Simulation summary

Compound & Space group & Case & Method & Remark & Result & experiment \\
\hline
LaB5C & P4mm, No. 99 & - & GGA-PBE & - & formation energy -0.34 eV per atom & - \\
ordered W0.25Mo0.75N & P2/m, No. 10 & - & LDA (VWN) & doubtful: the cells may differ in a second way, such as a distortion that only some of them made, so their differences needn't come from the stated change & density of states within about 0.4 eV of the Fermi level 0.474 states/eV per atom & - \\
WMo3S3Te5 & Pm, No. 6 & -0.8% biaxial strain in the (001) plane & rev-vdW-DF2 & - & hole mass (harmonic mean over directions) 2.371 m_e; energy relative to the unstrained cell 1.805 meV/atom; mean in-plane stress, positive in tension -1.483 GPa & - \\
Cs2TeSe2 & Cmc21 & +1.6% uniaxial strain along [010] & r²SCAN0 & - & theoretical band gap 2.38 eV & - \\
ZnO & - & +1% uniaxial strain along [11-20] & Tersoff (force field) & - & energy relative to the unstrained cell 0.351 meV/atom; uniaxial stress, positive in tension 0.742 GPa & - \\
NiAg & R-3m, No. 166 & - & EAM (force field) & - & volume 14.6 Å³ per atom & - \\
cubic RbNbO3 & - & - & GGA-PBE & - & theoretical band gap 1.44 eV & - \\
GeSi3O8 & C2/m & -1% biaxial strain in the (100) plane & HSE06@PBE & - & theoretical band gap 6.13 eV & - \\
CsPbI3 & I4/mcm, No. 140 & - & SevenNet-0 (machine-learned potential) & - & volume 51.2 Å³ per atom & CsPbI3 (Pnma): volume = 44.51 Å³/atom (295 K, diffraction) \\
Sn2HfTiO6 & Fm-3m, No. 225 & - & TPSS & - & hole mass (harmonic mean over directions) 0.365 m_e & - \\
Pd3Ag3Sn2 & Pmm2, No. 25 & +1% biaxial strain in the (001) plane & GGA-PBE & - & volume 17.8 Å³ per atom & - \\
WC-type HfS & - & - & GGA-PBE & - & formation energy -1.51 eV per atom & - \\